Q: What does optB88-vdW give for CuAuMg2 (space group P4/mmm)?
A: The calculated band gap Eg is 0.0 eV.

Task: estimate the HSE06 result for Bi4Sr3BaCs4 (space group I-42m) (-0.8% biaxial strain in the (001) plane).
Answer: calculated band gap Eg 1.2 eV

Task: estimate the PBEsol+DMFT result for MoZr2Se3Te3 (space group P3m1).
Answer: calculated band gap Eg 0.0 eV

Task: estimate the r2SCAN result for ZrRuAuZn (space group Pmmm) (on the lattice of ZrRuRhZn).
Answer: calculated band gap Eg 0.0 eV

Q: What does HISS give for cubic hafnium(IV) nitride (space group I-43d) (+1.5% uniaxial strain along [110])?
A: The calculated band gap Eg is 2.4 eV.
Measurements on unstrained Hf3N4 (cubic (c-Hf3N4), I-43d) find a band gap of 1.8 eV.

Q: What does MN12-SX give for GaBNP (space group P3m1) (at 4 GPa)?
A: The calculated band gap Eg is 1.3 eV.

Task: estimate the HSE06 result for BaHfAs2 (space group P63/mmc).
Answer: calculated band gap Eg 0.0 eV

Task: estimate the HSE06 result for Cd3ZnSTe3 (space group R3m).
Answer: calculated band gap Eg 1.1 eV

Task: estimate the PBEsol result for BiAuSr (space group P-6m2).
Answer: calculated band gap Eg 0.0 eV

Task: estimate the rVV10 result for Li2Ba2SbBi (space group P-6m2).
Answer: calculated band gap Eg 0.7 eV

Task: estimate the RS-DDH result for Sn2CN4 (space group Aea2).
Answer: calculated band gap Eg 3.7 eV

Task: estimate the BEEF-vdW result for MoWSiGe3 (space group Cm) (+0.5% uniaxial strain along [100]).
Answer: calculated band gap Eg 0.0 eV

Q: What does PBEsol give for PbMgF6 (space group R-3)?
A: The calculated band gap Eg is 3.3 eV.

Q: What does r²SCAN+D3(BJ) give for CaZrP2O8 (space group C2/m) (on the lattice of SrZrP2O8)?
A: The calculated band gap Eg is 4.3 eV.

Q: What does PBEsol give for HgZnAgI5 (space group P1)?
A: The calculated band gap Eg is 1.6 eV.

Task: estimate the HSE06 result for HfK2Cl2I4 (space group C2/m) (+2.4% uniaxial strain along [001]).
Answer: calculated band gap Eg 3.1 eV

Task: estimate the HSEsol result for Zn4Mg3S5Se2 (space group R3m).
Answer: calculated band gap Eg 2.9 eV

Q: What does HSE06 give for HgCuInSiS4 (space group I-4) (on the lattice of AgCuHgSiS4) (remark: doubtful)?
A: The calculated band gap Eg is 0.2 eV.

Q: What does AM05 give for IrKRbCsBr6 (space group F-43m)?
A: The calculated band gap Eg is 1.5 eV.

Task: estimate the r²SCAN+rVV10 result for In4CuNi2 (space group I4/mmm).
Answer: calculated band gap Eg 0.0 eV

Q: What does mTASK give for SnCaSr2Te3Se (space group Pm)?
A: The calculated band gap Eg is 2.8 eV.

Q: What does HSE06 give for Li2K2SeTe (space group P4mm) (+1.2% uniaxial strain along [110])?
A: The calculated band gap Eg is 3.2 eV.

Q: What does LC-ωPBE give for CuFr5O2Po (space group P4/mmm) (+1.5% uniaxial strain along [110])?
A: The calculated band gap Eg is 6.0 eV.

Q: What does PBEsol give for ordered In0.5Al0.5P (space group P3m1) (+1.5% biaxial strain in the (0001) plane)?
A: The calculated band gap Eg is 1.4 eV.
Experiment gives In0.5Al0.5P (alloy, F-43m) a smallest direct gap of 2.69 eV (film, 5 K).